First-principles data

At the r2SCAN meta-GGA level, a substitutional Pb impurity at the Sc site (Pb<sub>Sc</sub>) (site 1 of 2) in Sc<sub>2</sub>Se<sub>3</sub> (space group C2/c, No. 15) (1 of 12 replaced) shows a lattice parameter a of 6.877 Å, a unit-cell parameter b of 11.50 Å, a cell parameter along the c axis of 6.694 Å, an average nearest-neighbor distance at the 6-coordinate dopant site of 2.891 Å and a change in average atomic volume of 2.850 %.

In the lab, undoped GaS (P63/mmc) shows a band gap of 2.5 eV. At the HSE06 hybrid DFT level, a substitutional Rh impurity at the S site (Rh<sub>S</sub>) in beta-GaS (space group P6<sub>3</sub>/mmc, No. 194) (1 of 16 replaced) shows a calculated widest DOS gap near the Fermi level E<sub>F</sub> of 1.455 eV and a calculated electronic gap between occupied and empty levels of 0.000 eV.

In experiments on Fe3Ge (P63/mmc), the volume is 12.21 Å³/atom (diffraction). According to DFT (PBEsol), Fe3Ge (space group Cmcm) has a volume per atom of 11.6 Å³ per atom.

According to HISS, a substitutional N impurity at the C site (N<sub>C</sub>) (next to 6 Nb) in TaNb<sub>2</sub>MoC<sub>2</sub> (space group P3m1, No. 156) (1 of 8 replaced) has a DOS near E<sub>F</sub> (about ±0.4 eV) of 0.298 states/eV per atom.

According to HSE06 hybrid DFT, a freestanding sheet of Mo₂SSeTe₂ has a lattice parameter a of 3.357 Å, a unit-cell parameter b of 5.778 Å and a vertical height h between the lowest and highest atoms of 3.779 Å.

At the DFT (PBEsol) level, Ti6InGaSe (space group F-43m) shows a shear modulus (VRH average) of 41.98 GPa, an E<sub>Hill</sub> of 111.9 GPa, a Γ-point frequency of the computational cell's topmost phonon branch of 385.7 cm^-1, an energy of mixing ΔE<sub>mix</sub> (reference states: Ti<sub>6</sub>Ga<sub>2</sub>Se and Ti<sub>6</sub>In<sub>2</sub>Se, both in space group Fm-3m) of 5.284 meV per atom, a Poisson's ratio ν<sub>H</sub> in the Hill approximation of 0.332 and an isotropic aggregate V<sub>P</sub> of 5.415 km/s.

According to HSE06 hybrid DFT, Mo<sub>3</sub>Zn (space group Pm-3n, No. 223) has a DOS near E<sub>F</sub> (about ±0.4 eV) of 0.522 states/eV per atom.

Measurements on bulk Ru (hexagonal, P63/mmc) find a band gap of 0 eV (a metal, no gap). According to AM05, the (110) surface of Ru (space group Fm-3m) (8.0 Å film) has a calculated bandgap energy of 0.00 eV.

At the DFT (PBEsol) level, a neutral Pt-on-Ni antisite (site 1 of 2) in PtNi6Ge (space group P-6m2) (24-atom cell) shows a DOS near E<sub>F</sub> (about ±0.4 eV) of 1.410 states/eV per atom, a spin polarization around the Fermi energy of -18.45 % and a max. atomic spin moment m<sub>s</sub> of 0.310 μB.

According to rVV10, an atomically thin sheet of InBiS (space group C2/m, No. 12) (5L) has a calculated smallest valence-to-conduction band gap at the same k-point of 0.336 eV.

According to PET-MAD-S 1.6+D3(BJ) (machine-learned potential), a neutral vacancy on the Se sublattice (V<sub>Se</sub>) (site 3 of 3) in SnGeSSe<sub>3</sub> (space group C2/m, No. 12) (24-atom supercell, referenced to the pure elements) has an E<sub>form</sub> of 0.91 eV.

At the DFT-LDA level, a substitutional As impurity at the O site (As<sub>O</sub>) (3-fold site) in ScIn<sub>2</sub>AlO<sub>6</sub> (space group C2/m, No. 12) (1 of 24 replaced) shows a calculated electronic gap between occupied and empty levels of 0.202 eV.

According to rVV10, IrNiSe<sub>4</sub> (space group C2/m, No. 12) has a frequency of the lowest Γ-point optical mode (negative values denote imaginary frequencies) of 84.33 cm^-1.

According to HSE06 hybrid DFT, a substitutional Se impurity at the Te site (Se<sub>Te</sub>) (site 1 of 2) in Y<sub>4</sub>SiGeTe<sub>2</sub> (space group P2/m, No. 10) (1 of 8 replaced) has a DOS near E<sub>F</sub> (about ±0.4 eV) of 0.114 states/eV per atom.

According to DFT-LDA, Ba<sub>3</sub>SiO<sub>5</sub> (space group I4/mcm, No. 140) has a calculated widest DOS gap near the Fermi level E<sub>F</sub> of 3.398 eV and a calculated electronic gap between occupied and empty levels of 3.398 eV.

At the DFT (PBEsol) level, Fe<sub>2</sub>Si (space group P-3m1, No. 164) shows a net magnetic moment μ of 0.67 μB/atom.

According to r2SCAN meta-GGA, a CaY<sub>2</sub>Se<sub>4</sub>(110) slab (space group Imma, No. 74) (slab thickness = 14.5 Å) has a calculated smallest valence-to-conduction band gap at the same k-point of 1.907 eV.

At the r2SCAN meta-GGA level, a neutral vacancy on the Pd sublattice (v<sub>Pd</sub>) (next to 8 Pd and 4 Sb) in VPd<sub>6</sub>Sb (space group P4/mmm, No. 123) (32-atom supercell, referenced to the pure elements) shows an E<sub>form</sub> of 0.83 eV.

At the r2SCAN meta-GGA level, Al<sub>6</sub>P<sub>2</sub>As<sub>3</sub>Sb (space group Pmm2, No. 25) shows a transverse elastic wave velocity in the polycrystal of 3.614 km/s and a Debye temperature derived from elastic moduli of 420.2 K.

At the r2SCAN meta-GGA level, a substitutional W impurity at the Ti site (W<sub>Ti</sub>) in Ti<sub>2</sub>NbTa<sub>2</sub>C<sub>5</sub> (space group R-3m, No. 166) (1 of 8 replaced) shows a lattice parameter a of 3.125 Å, a cell parameter along the c axis of 38.21 Å, an average nearest-neighbor distance at the 6-coordinate dopant site of 2.185 Å and a change in average atomic volume of -0.066 %.

At the r2SCAN meta-GGA level, LiNi<sub>2</sub>Cu<sub>9</sub> (space group P-3m1, No. 164) shows a heat of formation of 0.00 eV/atom.

At the OFR2 level, a neutral vacancy on the H sublattice (V<sub>H</sub>) (next to 6 H and 3 Lu) in trigonal LuH<sub>3</sub> (simulation box of 24 atoms) shows a calculated widest DOS gap near the Fermi level E<sub>F</sub> of 0.694 eV and a calculated electronic gap between occupied and empty levels of 0.000 eV.

According to DFT (PBEsol), an IrPt<sub>4</sub>Pd<sub>3</sub>(100) slab (space group I4/mmm, No. 139) (slab thickness = 7.8 Å) has a calculated bandgap energy of 0.00 eV.

According to r2SCAN meta-GGA, a Li<sub>2</sub>SrGeS<sub>4</sub>(100) slab (space group I-42m, No. 121) (slab thickness = 9.8 Å) has an ionization energy of 6.75 eV.

Experiment gives undoped SiC (15R, R3m) a band gap of 3.0 eV (indirect). According to HSE06 hybrid DFT, W substituting for Si (site 4 of 5) in 15R-SiC (space group R3m) (1 in 35) has a calculated widest DOS gap near the Fermi level E<sub>F</sub> of 1.374 eV, a calculated electronic gap between occupied and empty levels of 1.237 eV, a M<sub>tot</sub> per cell of 2 μB and a max. atomic spin moment m<sub>s</sub> of 0.938 μB.

According to r2SCAN meta-GGA, a Pt<sub>5</sub>Pd<sub>4</sub>(001) slab (space group Immm, No. 71) (slab thickness = 5.8 Å) has a DOS near E<sub>F</sub> (about ±0.2 eV) of 1.935 states/eV per atom.

At the MACE-MPA-0 (machine-learned potential) level, the (100) surface of HfNbN2 (space group Pbcm) (12.2 Å film) shows a specific surface energy of 2.08 J m⁻².

According to HSE06 hybrid DFT, InAl<sub>2</sub>P<sub>2</sub>As (space group Cm, No. 8) has a lattice parameter a of 13.28 Å, a unit-cell parameter b of 4.017 Å, a cell parameter along the c axis of 5.683 Å, a crystallographic density D<sub>x</sub> of 3.698 g/cm³, an average nearest-neighbor distance ⟨d<sub>NN</sub>⟩ of 2.410 Å and a β angle of the conventional unit cell of 115.1 °.

At the r2SCAN meta-GGA level, a BaCdBiF(100) slab (space group P4/nmm, No. 129) (slab thickness = 6.9 Å) shows an electron affinity χ of 2.51 eV.

According to r2SCAN meta-GGA, InAg<sub>6</sub>Ga (space group P4/mmm, No. 123) has a volume per atom of 17.7 Å³ per atom.

According to rev-vdW-DF2, Ga substituting for Sn in PbSnTe2 (space group Amm2) (1 in 6) has a calculated electronic gap between occupied and empty levels of 0.000 eV.

According to BEEF-vdW, a MgCd<sub>4</sub>Se<sub>2</sub>Te<sub>3</sub>(11-20) slab (space group R3m, No. 160) (slab thickness = 4.5 Å) has an ionization energy of 5.85 eV.